Calculated properties

Compound & Symmetry & Functional & Remark & Volume [Å³/atom] & experiment \\
\hline
Al$_{4}$GaInSb$_{2}$As$_{4}$ & Cm & HSE06 & - & 25.8 & - \\
RhAsSe & P2$_1$3, no. 198 & PBEsol & - & 17.3 & - \\
Ga$_3$AlAs$_3$Sb & R3m, no. 160 & PBEsol & - & 24.2 & - \\
AlGa$_3$Te$_2$Se$_2$ & P1, no. 1 & rev-vdW-DF2 & - & 27.9 & - \\
alpha-copper gallium oxide & - & r2SCAN & - & 10.9 & volume = 11.32 Å³/atom (diffraction) \\
ScZrFeSi$_2$ & C2/m, no. 12 & HSE12s & - & 15.8 & - \\
Zr$_8$Sn$_2$C$_4$SbAs & Imm2, no. 44 & PBEsol & - & 17.2 & - \\
BeRuSi & Fmm2, no. 42 & SevenNet-0 (machine-learned potential) & - & 11.5 & - \\
MgPbSSe & P2/m, no. 10 & HSE06 & - & 23.4 & - \\
GaSnBi & I4mm, no. 107 & PET-OMat-S (machine-learned potential) & - & 26.6 & - \\
CoNiSi & Pnma, no. 62 & MACE-MPA-0 (machine-learned potential) & - & 10.7 & - \\
Cu$_2$Co$_8$Ni & C2/m, no. 12 & HSE06 & doubtful: the cell isn't fully relaxed & 11.9 & - \\
IrRhZnAl & F$\bar{4}$3m, no. 216 & PET-OMAD-S (machine-learned potential) & - & 13.2 & - \\
Mg2La2BiSbO & Cmcm & PBEsol & - & 23.4 & - \\
Zr$_2$HfTaC$_2$N$_2$ & C2/m, no. 12 & PBEsol & - & 11.7 & - \\
YAuGe & Cmc2$_1$, no. 36 & PBEsol & - & 20.3 & YAuGe (P63mc): volume = 20.52 Å³/atom (diffraction) \\
Sc$_2$Nb$_2$Fe$_2$Si$_3$Ge & Cm, no. 8 & PBEsol & - & 15.1 & - \\
Al$_4$NPAs$_2$ & Pmm2, no. 25 & PET-OMAD-S (machine-learned potential) & - & 18.4 & - \\
Zr2Ag3PdSn2 & Pn-3m & HISS & - & 19.0 & - \\
ordered Cr$_3$Sn$_{0.25}$Si$_{0.75}$ & Fm$\bar{3}$, no. 202 & HSE06 & - & 11.6 & - \\
VMoSiGe$_3$ & Cm, no. 8 & PBEsol & - & 14.1 & - \\
SnGe$_4$CSi$_2$ & P1, no. 1 & r2SCAN & - & 19.9 & - \\
cadmium selenide & P4$_2$/mnm, no. 136 & MACE-MPA-0 (machine-learned potential) & - & 31.6 & CdSe (P63mc): volume = 28.05 Å³/atom (diffraction) \\
AlGa$_3$S$_4$I$_4$ & Cm, no. 8 & BEEF-vdW & - & 32.9 & - \\
Ac$_4$Se$_2$TeSH$_4$ & C2/m, no. 12 & PET-OMat-S+D3(BJ) (machine-learned potential) & - & 21.0 & - \\
Rb$_3$Mn$_2$Br$_7$ & I4/mmm, no. 139 & PET-OMat-S (machine-learned potential) & not the ground state & 33.9 & - \\
La2NiAl4Ge2 & I4/mmm & PET-OMat-S (machine-learned potential) & - & 20.4 & - \\
Ba$_4$TeSeH$_4$ & Cmmm, no. 65 & PET-MAD-S 1.6+D3(BJ) (machine-learned potential) & - & 25.1 & - \\
dinickel boride & Fm$\bar{3}$m, no. 225 & PET-OMat-S (machine-learned potential) & - & 9.5 & Ni2B (I4/mcm): volume = 8.82 Å³/atom (diffraction) \\
Mn$_4$AlC$_2$As & P$\bar{6}$m2, no. 187 & PBEsol & - & 10.7 & - \\
ReMo3WS10 & Cm & rVV10 & - & 18.5 & - \\
Ti$_6$Co$_5$Cu & Immm, no. 71 & r2SCAN & - & 13.5 & - \\